DFT results

We ran PBEsol on gamma-TaNO and found that its lattice parameter a is 13.04 Å, its lattice constant b is 3.865 Å, its unit-cell parameter c is 6.694 Å, its density ρ is 8.716 g/cm^3, its average nearest-neighbor distance ⟨dNN⟩ is 1.947 Å and its β (conventional cell) is 107.6 degrees. Measurements on it find a = 12.931, b = 3.874, c = 6.698 Å (powder X-ray diffraction, on the paper's own axes).
We ran PBEsol on Mn2AlBi (Pmn21, #31) and found that its net spin moment is 1.44 μB/atom.
When PbSi4C5 (R3m, #160) is calculated with PET-MAD-S 1.6 (machine-learned potential), the elastic stiffness c44 is 104.7 GPa, the Poisson's ratio νH in the Hill approximation is 0.210, the aggregate compressional wave velocity VP is 8.071 km s⁻¹, the S-wave velocity of the polycrystalline material is 4.891 km s⁻¹ and the Debye temperature (elastic) is 705.9 K.
We ran r2SCAN on trigonal Te (P3221, #154) ([0001] axis strained uniaxially by +3.6%) and found that its min. optical phonon freq. at Γ (imag. as negative) is 79.55 cm-1.
When Cs4PbSnSe6 (Cm, #8) (ε_biax = +3% in the (001) plane) is calculated with PBE, the strain energy is 3.860 meV per atom and the average in-plane stress (σxx + σyy)/2 (tensile > 0) is 0.470 GPa.
We ran LDA on AgSn3 (P-6m2, #187) and found that its DOS within ~0.2 eV of EF is 0.442 states/eV per atom and its ⟨vF⟩ is 10.10 10⁵ m/s.
When Sc6Cr16Au7 (Fm-3m, #225) is calculated with PBE, the highest spin moment of any atom is 3.060 μB.
We ran GFN1-xTB (tight binding) on ordered W0.5Mo0.5Se1.75Te0.25 (Pm, #6) (remark: doubtful) and found that its CBM effective mass is 0.73 m₀.
When ordered GaP0.5As0.25Sb0.25 (R3m, #160) is calculated with MACE-MPA-0+D3(BJ) (machine-learned potential) (remark: doubtful: the cell is unstable against strain in DFT), the Hill shear modulus is 33.71 GPa, the VRH-averaged elastic modulus E is 87.22 GPa, the elastic stiffness c11 is 116.6 GPa, the elastic stiffness c12 is 45.17 GPa, the elastic stiffness c13 is 43.73 GPa and the elastic stiffness c33 is 136.7 GPa.
When SnSi5C6 (P3m1) is calculated with PBE, the lattice parameter a is 3.177 Å, the unit-cell parameter c is 15.68 Å, the density ρ is 4.014 g/cm^3, the average nearest-neighbor distance ⟨dNN⟩ is 1.908 Å, the min. C–1NN distance is 1.850 Å and the maximum first-shell C–neighbour separation r_max is 2.060 Å.
We ran SCAN on cubic Li3Bi and found that its V/N is 18.9 Å³ per atom.
We ran PBE0@PBE on AlGaO3 (Cm, #8) and found that its calculated bandgap energy is 5.50 eV. Experimentally, AlGaO3 (alloy, R-3c) has a band gap of 6.45 eV (film, XPS energy-loss onset).
We ran revTPSS on ordered Sn0.125Si0.375Ge0.5 (Amm2, #38) (+1.2% shear deformation between [100] and [001]) and found that its calculated bandgap energy is 0.00 eV.
We ran PBEsol on BiSbO4 (Cmmm, #65) (ε_biax = +0.8% in the (001) plane) and found that its static εr is 22.6. Experimentally, unstrained BiSbO4 (C2/c) has a static permittivity of 20.1 (powder, dielectric measurement at 1 MHz).
When ordered Hf0.25Zr0.25Ti0.5Se2 (Pmm2, #25) (ε_biax = -1% in the (001) plane) is calculated with PBEsol, the maximum first-shell Se–neighbour separation r_max is 2.704 Å and the strain perpendicular to the (001) plane is 0.574 %.
We ran CHGNet 0.3.0 (machine-learned potential) on Si2GeO6 (C222, #21) (ε_biax = -3% in the (100) plane) and found that its V/N is 14.5 Å³ per atom.
We ran PBE on Fe2Ni2N (Cmmm) and found that its net spin moment is 0.98 μB/atom.
We ran PBEsol on Li5AgO2S (P4/mmm, #123) and found that its hole eff. mass (directional harmonic avg.) is 1.121 m₀, its Hill shear modulus is 24.58 GPa, its VRH-averaged elastic modulus E is 64.49 GPa, its elastic stiffness c11 is 105.0 GPa and its elastic stiffness c12 is 12.42 GPa.
We ran PBE on Zr2CrB2 (P4/mbm) (spins alternating (100) planes) and found that its net spin moment is 0.00 μB/atom.
When HfVB2 (Pmn21, #31) (+0.75% shear deformation between [001] and [010]) is calculated with PBEsol, the DOS within ~0.2 eV of EF is 0.414 states/eV per atom, the strain energy is 0.357 meV per atom and the shear component of the stress tensor is 1.416 GPa.
We ran PET-OMat-S (machine-learned potential) on InGaAlN3 (Cm, #8) (ε_biax = -0.5% in the (001) plane) and found that its strain energy is 0.584 meV per atom and its average in-plane stress (σxx + σyy)/2 (tensile > 0) is -1.478 GPa.
We ran PBE on ZrMoS5 (Pm, #6) (at 2 GPa) (remark: doubtful: the cell's symmetry or starting geometry may have kept it from a lower structure) and found that its lattice parameter a is 4.738 Å, its lattice constant b is 4.511 Å, its unit-cell parameter c is 7.568 Å, its density ρ is 3.568 g/cm^3, its average nearest-neighbor distance ⟨dNN⟩ is 2.367 Å and its min. Mo–1NN distance is 2.190 Å.
When Fe3PdNi2 (C2/m, #12) (ε_biax = -2% in the (001) plane) is calculated with PBEsol, the maximum first-shell Pd–neighbour separation r_max is 2.653 Å and the strain perpendicular to the (001) plane is 2.049 %.
When SnWO5 (Pmm2, #25) is calculated with PBEsol (remark: doubtful: the gap is so narrow that the bands may be inverted), the hole eff. mass (directional harmonic avg.) is 2.481 m₀.
We ran HSE06@PBE on rock-salt SrTe (ε_biax = -0.8% in the (001) plane) and found that its calculated bandgap energy is 2.35 eV. Experiment gives unstrained SrTe (Fm-3m) a smallest direct gap of 3.6 eV (optical spectroscopy).
When a 2D form of ordered PbTe0.75Se0.25 is calculated with PBE (remark: doubtful), the electron affinity is 3.45 eV.
When a 2D form of ZrNBr is calculated with HSE06@PBE, the electron affinity is 4.04 eV.
When HfSeTe (P-3m1) is calculated with PBE+D3(BJ), the formation energy is -0.92 eV per atom.
We ran PBE on Al2NP (P3m1, #156) (constrained to the Ga2NP lattice) (remark: without LO-TO splitting) and found that its highest Γ-point phonon frequency is 596 cm-1.
When ordered Hg0.5Zn0.5S (R-3m, #166) is calculated with PBE, the formation energy is -0.18 eV per atom.
When a 2D form of ZrVS4 is calculated with PBE, the DOS within ~0.2 eV of EF is 0.526 states/eV per atom, the spin polarisation of the electronic states near the Fermi level is 94.34 % and the highest spin moment of any atom is 1.025 μB.
When CaCu5-type LaCo5 (P6/mmm, #191) (+2.4% biaxial (11-20) strain at constant perpendicular cell length) is calculated with PBEsol, the net spin moment is 1.15 μB/atom. As measured, unstrained LaCo5 (CaCu5 type, P6/mmm) has a saturation moment per atom of 1.18 μB.